Computed values

[MN12-SX] gallium selenide [Pnnm, no. 58]: theoretical direct band gap = 2.324 eV, median energy of optical transitions = 4.629 eV; vs experiment: GaSe (ε, P-6m2): smallest direct gap 2.03 eV (single crystal, optical absorption)
[HSE06 hybrid DFT] perovskite SrBiO3: theoretical direct band gap = 2.056 eV, median energy of optical transitions = 5.665 eV
[DD-r²SCANH] ordered Sn0.25Ge0.25Si0.5O2 [Pm, no. 6], lattice fixed to that of TiGeSi2O8: theoretical direct band gap = 6.296 eV
[HSE06 hybrid DFT] ScGaWO6 [P-31c]: theoretical direct band gap = 4.171 eV, hole effective mass mh* harmonically averaged over directions = 2.454 m_e
[WC] Li2CaNb2O7 [I4/mmm, no. 139]: theoretical direct band gap = 1.916 eV
[r²SCAN+rVV10] Nb9AsO25 [P4/n, no. 85], -1.5% axial strain in the [110] direction: theoretical direct band gap = 2.853 eV
[HSE06 hybrid DFT] ordered Ba0.5Sr0.5CuO4 [P1, no. 1]: theoretical direct band gap = 2.255 eV
[MS-B86bl] yttrium oxybromide [R-3m, no. 166]: theoretical direct band gap = 4.704 eV
[N12-SX] LaClAt2 [R3m, no. 160], biaxial ε∥ = +2%, (0001) plane: theoretical direct band gap = 2.925 eV, hole effective mass mh* harmonically averaged over directions = 0.522 m_e
[r2SCAN meta-GGA] Rb4AgH5 [R-3m], on the lattice of Rb4KH5: theoretical direct band gap = 1.693 eV
[HSE06+D3] hafnium trisulfide [Cmcm, no. 63]: theoretical direct band gap = 1.800 eV; vs experiment: HfS3 (monoclinic ZrSe3-type, P21/m): smallest direct gap 2.3 eV (nanostructure, UV-vis-NIR absorption)
[PBEsol+D3] carbon tetraiodide [I-42m, no. 121]: theoretical direct band gap = 1.004 eV
[MS2] Sb6TeO12 [R-3]: theoretical direct band gap = 3.032 eV
[HSE06 hybrid DFT] ordered Mg0.5Hg0.5SnO3 [R3, no. 146]: theoretical direct band gap = 2.744 eV, hole effective mass mh* harmonically averaged over directions = 1.980 m_e
[PBE0] gamma-magnesium hydride: theoretical direct band gap = 5.617 eV
[DFT-LDA] AgLi2IrH6 [P-3m1, no. 164], biaxial ε∥ = +0.5%, (0001) plane: theoretical direct band gap = 2.490 eV
[M11] Bi2Si3O9 [P63/m, no. 176], -2.4% axial strain in the [1-100] direction: theoretical direct band gap = 10.53 eV
[HSE06+D3] H3Se2 [P1], at 1 GPa: theoretical direct band gap = 3.897 eV
[B3PW91] molybdenum disulfide [P-6m2, no. 187]: theoretical direct band gap = 2.569 eV, median energy of optical transitions = 5.224 eV
[r2SCAN meta-GGA] Cs2Te3 [Cmc21, no. 36], -1% axial strain in the [100] direction: theoretical direct band gap = 0.928 eV
[GAM] Hf2ZrTiO8 [C2/m], +1% biaxial strain in the (001) plane: theoretical direct band gap = 2.427 eV
[HSEsol] full-Heusler TiFe2Ge [Fm-3m, no. 225]: theoretical direct band gap = 1.701 eV
[HSE06 hybrid DFT] ordered Cd0.5Zn0.5BeS2 [P3m1, no. 156]: theoretical direct band gap = 2.994 eV, hole effective mass mh* harmonically averaged over directions = 0.705 m_e
[DD-RSH-CAM] C46H54Si2 [P-1, no. 2]: theoretical direct band gap = 2.620 eV
[LDA+SOC] HfTiS4 [I-4]: theoretical direct band gap = 1.914 eV
[r²SCAN+D4] Li4CdN2 [C2/m, no. 12], biaxial ε∥ = -1.2%, (0001) plane: theoretical direct band gap = 1.646 eV
[PBE0] C50H60N4S2 [P-1, no. 2]: theoretical direct band gap = 1.681 eV
[HSE06 hybrid DFT] HfTeSe4 [P2/m, no. 10]: theoretical direct band gap = 1.218 eV
[HSE06 hybrid DFT] InN [P63/mmc]: theoretical direct band gap = 0.325 eV; vs experiment: InN (P63mc): band gap 0.7 eV (approximate)
[HSE06 hybrid DFT] NaCuIn2Se4 [I-42m], on the lattice of AgCuIn2Se4: theoretical direct band gap = 1.159 eV
[GW (G₀W₀@r²SCAN)] PdO2F2 [P-1, no. 2], P = 2 GPa: theoretical direct band gap = 2.628 eV
[HSE06 hybrid DFT] K3BrI2 [Imm2, no. 44]: theoretical direct band gap = 4.918 eV